First-principles data

TlBi (P21/m, no. 11), face: (0 1 0) | RPBE (remark: on (010)) | E_pzc from RPBE -1.14 V | RPBE electric double-layer capacitance 14.8 μF/cm²
CrHf4N5 (R-3m, no. 166), neutral vacancy on the N sublattice | r2SCAN | total magnetic moment change ΔM upon vacancy formation 1.29 Bohr magnetons
CsBC2F8 (P21/m), (001) surface | r2SCAN | surface energy σ 0.08 J/m2
MgBe2Te3(310) slab (Cmc21, no. 36) | r2SCAN+rVV10 | surface energy σ 0.46 J/m2
lautite (CuAsS) | r2SCAN+rVV10 | net spin moment 0.00 Bohr magnetons per atom
Y(SeH)2Br (P21/m, no. 11) | r2SCAN | modulus of elasticity in shear 8 GPa | Young's modulus 22 GPa
VRh4Pt4 (I4/mmm, no. 139) | r2SCAN | bulk modulus B_0 274 GPa
Rb2Hg3Se4 (Ibam) | r2SCAN+rVV10 | cell volume per atom 30.4 Å^3/atom
CuPdS2 (P42/mmc, no. 131) | r2SCAN | cell volume per atom 18.1 Å^3/atom
stannite Cu2ZnSnS4 | r2SCANh | E_form -0.61 eV/atom [experiment: Cu2ZnSnS4 (I-4): formation enthalpy -467.6 kJ/mol]
Y2Ti3O9 (Pnma, no. 62) | a search for hops corrected in HSE06 (with a learned potential, which alone relaxed some or all structures) | HSE06-calculated migration energy E_m of Cu_i along the easiest route 3.793 eV
Rb2TiTe2Se (C2/c, no. 15) | r2SCAN+rVV10 | crystal density 4.16 g/cm^3 | E_coh 3.58 eV/atom
Mg2CdSeS2 (Cmc21, no. 36), Cl interstitial | r2SCAN+rVV10, against HSE06's band edges | donor ionization energy 1.61 eV | acceptor energy level E_A measured from the top of the valence band 1.83 eV | deepest defect energy level (above the VBM or below the CBM, whichever is closer) 1.61 eV
CoSi4(101) slab (I4/mmm, no. 139), no spin | r2SCAN | surface energy σ 1.22 J/m2
ikunolite (Bi4S3) | r2SCAN | E_form -0.27 eV/atom
NaTl7Ti8W8O40F8 (Cm, no. 8) | r2SCANh | computed energy band gap 4.22 eV
V4GaC2 (P63/mmc, no. 194) | r2SCAN | crystal density 6.24 g/cm^3 | formation energy ΔE_cp relative to the most competing phases -1 meV atom⁻¹ | E_coh 5.83 eV/atom | total DOS at the Fermi energy 0.46 per eV per atom
Sc3Ga5O12 (Ia-3d, no. 230) | r2SCAN | E_form -2.70 eV/atom
Rb8Na16Sb7AsSe32 (I-42m, no. 121) | HSEsol | computed energy band gap 2.51 eV
MgRuO4 (P2/c, no. 13), He interstitial | r2SCAN | change in the cell's net magnetic moment due to a single helium interstitial 0.00 Bohr magnetons
MnCoP2(110) slab (Pmc21, no. 26) | r2SCAN | work function 5.12 eV
Ba3ScBi3 (Cmce, no. 64) | HSEsol | net spin moment 0.00 Bohr magnetons per atom
Cu2CdSiSeS3 (Cm), (010) surface, sites: 1 | RPA, on RPBE's structures | ΔE_H* (RPA) 0.94 eV
Hf2Ti2N3 (C2/m, no. 12) | PBEsol | E_form -1.74 eV/atom
Al2CS (R-3m, no. 166) | r2SCAN | ion-clamped dielectric constant (r²SCAN) 5.13
hexagonal Ga2S3 (P61, no. 169), substitutional Co impurity at the Ga site | the study of a defect (r2SCAN, against HSE06's band edges) | defect formation energy (DFE) with E_F at the center of the band gap, under defect-favoring growth conditions 0.35 eV
Cu4Ag3(001) slab (I4/mmm, no. 139) | the study of adsorption in HSE06 (starting from r2SCAN's structures) | E_ads of COOH (HSE06) 0.25 eV
Zr2Au (I4/mmm, no. 139) | r2SCAN | E_form -0.45 eV/atom
Cu8Mg4Ge4PTe15 (Cm), (101) surface | r2SCAN | surface energy σ 0.40 J/m2
ZrAgZn (P63/mmc, no. 194) | r2SCAN | elongation of the crystal's equilibrium form 1 | flatness of the Wulff polyhedron 1.18 | largest {hkl} Wulff area fraction 49 % | average surface energy γ_avg of the Wulff particle 1.556 J/m2 | formation energy ΔE_f for a 5 nm crystallite 0.026 eV/atom | sphericity of the Wulff shape 0.96
BaCrN2(001) slab (P4/nmm, no. 129) | the study of adsorption in HSE06+D4 (starting from r2SCAN's structures) | energy change on hydrogen adsorption using the HSE06 hybrid functional with Grimme's D4 dispersion 0.14 eV | energy change on chlorine adsorption using the HSE06 hybrid functional with Grimme's D4 dispersion -2.45 eV | hydrogen adsorption energy minus chlorine adsorption energy using HSE06 with the D4 dispersion correction 2.60 eV
TmNi3Zn9 (C2/m, no. 12) | r2SCAN | crystal density 8.59 g/cm^3 | formation energy ΔE_cp relative to the most competing phases -3 meV atom⁻¹ | total DOS at the Fermi energy 0.40 per eV per atom